crystal; symmetry; system; theory; calculated energy band gap [eV]; measured
germanium triphosphide; R-3m; on the lattice of SnP3; PBE+rVV10L; 0.00; -
ZrTaC2; P-4m2; -; PBEsol; 0.00; -
Al4P3As; P-4m2; -; LDA; 1.26; -
rock-salt potassium bromide; -; -; r²SCAN+D3(BJ); 5.14; band gap 7.4 eV
cubic perovskite potassium trifluoromagnesate; -; -; GW (G₀W₀@PBEsol); 11.44; -
zinc-blende titanium(IV) carbide; -; -; HSEsol; 1.06; -
boron nitride; F-43m; at 8 GPa; PW91; 4.53; BN (zincblende, F-43m) at ambient pressure: band gap 6.36 eV (298 K)
kotulskite (palladium monotelluride); -; -; WC+SOC; 0.00; band gap 0 eV (NiAs type, a metal, no gap)
rock-salt sodium fluoride; -; +0.5% biaxial strain in the (001) plane; WC; 6.20; unstrained NaF (Fm-3m): band gap 11.5 eV (approximate)
AlGa2ScN4; P-4m2; -; HSE03; 3.30; -
VZrB2; P4/mmm; on the lattice of ZrVC2; r2SCAN; 0.00; -
AlYN2; P3m1; -; HSE06@PBE; 2.89; -
AlInN2; R3m; +1.6% biaxial strain in the (0001) plane, other dimensions held; HSE06@PBE; 1.84; Al0.5In0.5N (alloy, wurtzite, P63mc): optical gap 2.56 eV (film, sputtered on sapphire, degenerate n-type 10^20-10^21 cm-3, Burstein-Moss shifted)
magnesium aluminium oxide spinel; Fd-3m; -2% uniaxial strain along [001]; HSE06@PBE; 7.11; -
Nb2Si; P-3m1; -; PBE; 0.00; -
rock-salt strontium monoselenide; Fm-3m; -; HSE06; 3.04; band gap 3.81 eV (NaCl type, single crystal, 2 K, indirect, X conduction band to Gamma valence band)